{"formula": "rhombohedral ordered AlP₀.₅As₀.₅", "sg": "R3m", "case": "under biaxial strain of +1.5% in the (0001) plane", "xc": "r²SCAN+D4", "theoretical bandgap energy [eV]": 1.81}
{"formula": "WC-type zirconium monotelluride", "case": "ε_biax = +1.5% in the (0001) plane, all other strains zero", "xc": "r²SCAN+SOC", "theoretical bandgap energy [eV]": 0.00}
{"formula": "hexagonal ZrC (zirconium carbide)", "sg": "P6₃/mmc", "xc": "SCAN", "theoretical bandgap energy [eV]": 0.00}
{"formula": "trigonal ordered HgS₀.₂₅Se₀.₂₅Te₀.₅", "sg": "P3m1", "case": "cell parameters taken from Cd₄SSeTe₂", "xc": "B3LYP", "remark": "doubtful: the k-mesh, or the interpolation on it, may be too coarse", "theoretical bandgap energy [eV]": 0.41}
{"formula": "monoclinic Al₂BInN₄", "sg": "Cm", "xc": "HSE06@PBE", "theoretical bandgap energy [eV]": 2.85}
{"formula": "monoclinic ordered PbS₀.₈₇₅Se₀.₁₂₅", "sg": "P2/m", "xc": "r²SCAN", "theoretical bandgap energy [eV]": 0.66}
{"formula": "monoclinic Co₂Ni₂Si₃V", "sg": "Pm", "xc": "PBE", "theoretical bandgap energy [eV]": 0.00}
{"formula": "tetragonal Cu₃VO₄ (copper(I) vanadate)", "sg": "I4̄2m", "experimental value": "optical gap 1.17 eV (roughly, at an unstated temperature, by diffuse reflectance, on a powder)", "xc": "PBE", "remark": "doubtful: the gap is so narrow that the bands may be crossed or inverted", "theoretical bandgap energy [eV]": 0.11}
{"formula": "cubic ordered AlSb₀.₇₅P₀.₂₅", "sg": "P4̄3m", "xc": "GW (G₀W₀@PBE)", "theoretical bandgap energy [eV]": 1.42}
{"formula": "monoclinic AuSb₄", "sg": "C2/c", "xc": "PBEsol", "theoretical bandgap energy [eV]": 0.00}
{"formula": "Pb2Se2VO8Cl", "sg": "P21", "case": "at 2 GPa", "experimental value": "Pb2Se2VO8Cl (monoclinic) at ambient pressure: band gap 2.41 eV", "xc": "HSE06", "theoretical bandgap energy [eV]": 2.26}
{"formula": "CuRh2Se4", "sg": "Fd-3m", "case": "at 5 GPa", "experimental value": "CuRh2Se4 (spinel, Fd-3m) at ambient pressure: band gap 0 eV (a metal, no gap)", "xc": "r²SCAN", "theoretical bandgap energy [eV]": 0.00}
{"formula": "tetragonal O₆Pb₂SnTi", "sg": "P4mm", "case": "ε_biax = +2% in the (001) plane, all other strains zero", "xc": "PBEsol", "theoretical bandgap energy [eV]": 2.10}
{"formula": "SbO2", "sg": "Fm-3m", "experimental value": "SbO2 (Pna21): band gap 3.26 eV (powder, UV-vis absorption at room temperature)", "xc": "SCAN", "theoretical bandgap energy [eV]": 0.00}
{"formula": "trigonal SSeW", "sg": "P3̄m1", "experimental value": "SSeW (P3m1): optical gap 1.9 eV (film, 1 layer, 0 K, photoluminescence)", "xc": "GW (G₀W₀@PBE)", "theoretical bandgap energy [eV]": 1.09}
{"formula": "orthorhombic In₃Pd₅", "sg": "Pbam", "xc": "revTPSS", "theoretical bandgap energy [eV]": 0.00}
{"formula": "Sn2ZrPbO6", "sg": "Fm-3m", "xc": "HSE06@PBE", "theoretical bandgap energy [eV]": 2.86}
{"formula": "Eu2HgIn", "sg": "Fm-3m", "xc": "PBE", "theoretical bandgap energy [eV]": 0.00}
{"formula": "trigonal ordered Ga₀.₅Sc₀.₅N", "sg": "P3m1", "xc": "PBEsol", "theoretical bandgap energy [eV]": 2.15}
{"formula": "Pt3Ta2Se8", "sg": "Pbam", "case": "-3% biaxial strain in the (001) plane, other dimensions held", "xc": "PBE0@PBE", "theoretical bandgap energy [eV]": 1.79}
{"formula": "WC-type hafnium nitride", "experimental value": "HfN (Fm-3m): band gap 0 eV (a metal, no gap)", "xc": "revPBE", "theoretical bandgap energy [eV]": 0.00}
{"formula": "tetragonal KLiTe", "sg": "P4/nmm", "case": "under biaxial strain of +2% in the (001) plane", "xc": "GW (G₀W₀@LDA)", "theoretical bandgap energy [eV]": 3.62}
{"formula": "trigonal HfN₄NbTa₂", "sg": "P3m1", "case": "P3m1-ordered, unlike-pair fraction 10%", "xc": "PBEsol", "theoretical bandgap energy [eV]": 0.00}
{"formula": "BaCl2", "sg": "P-3m1", "xc": "HSE06@PBE", "theoretical bandgap energy [eV]": 6.32}